DFT results

Li6CSe (space group P-6m2), pressurized to 12 GPa; r2SCAN meta-GGA; mean atomic volume 10.9 Å^3/atom
Ba2SrTeO6 (space group R-3); DFT (PBEsol); mean atomic volume 15.7 Å^3/atom
B2 YZn (space group Pm-3m); r2SCAN meta-GGA; mean atomic volume 22.6 Å^3/atom [lab value: volume 22.56 Å³/atom (diffraction)]
ordered InGa0.5Al0.5Se3 (space group Cm); DFT (PBE); mean atomic volume 25.4 Å^3/atom
α-Si3N4, biaxial ε_∥ = -1%, (0001) plane; MACE-MPA-0 (machine-learned potential); mean atomic volume 10.5 Å^3/atom [lab value: unstrained Si3N4 (P31c): volume 10.49 Å³/atom (diffraction)]
ordered In0.25Ga0.5Al0.25P (space group Cm); GFN1-xTB (tight binding); mean atomic volume 22.9 Å^3/atom
ordered In0.5Al0.5P0.5As0.5 (space group P3m1), biaxial ε_∥ = -0.8%, (0001) plane; DFT (PBE); mean atomic volume 24.6 Å^3/atom
B2 AuZn, biaxial ε_∥ = +2%, (001) plane; r2SCAN meta-GGA; mean atomic volume 15.8 Å^3/atom [lab value: unstrained AuZn (Pm-3m): volume 15.58 Å³/atom (diffraction)]
LiGaO2 (space group P4/mmm); DFT (PBE); mean atomic volume 8.7 Å^3/atom [lab value: LiGaO2 (Pna21): volume 10.75 Å³/atom (diffraction)]
Mg2TiSnO6 (space group R3); DFT (PBEsol); mean atomic volume 10.8 Å^3/atom
simple cubic Ge (space group Pm-3m); WC; mean atomic volume 19.6 Å^3/atom [lab value: Ge (Fd-3m): volume 22.63 Å³/atom (298 K, diffraction)]
ordered Hf0.5Zr0.5GeSe4 (space group C222), pressurized to 4 GPa; CHGNet 0.3.0 (machine-learned potential); mean atomic volume 22.8 Å^3/atom
RuCo2NiSi8 (space group Cmmm), biaxial ε_∥ = +1%, (001) plane; DFT (PBEsol); mean atomic volume 13.4 Å^3/atom
ZrNbN2 (space group P-6m2), under uniaxial strain of +1.5% in the [11-20] direction; DFT (PBE); mean atomic volume 11.5 Å^3/atom
NaLiSO4 (space group P63); PBEsol+D3; mean atomic volume 12.5 Å^3/atom [lab value: NaLiSO4 (P31c): volume 11.83 Å³/atom (296 K, diffraction)]
ZrNi6Si6 (space group P6/mmm), under uniaxial strain of +0.75% in the [0001] direction; r2SCAN meta-GGA; mean atomic volume 12.1 Å^3/atom